Simulation summary

According to rigid-ion Morse (force field), tetragonal GeO2 (+0.8% [100] uniaxial strain) has a volume of 9.4 Å³ per atom. In the lab, unstrained GeO2 (P42/mnm) shows a volume of 9.21 Å³/atom (diffraction).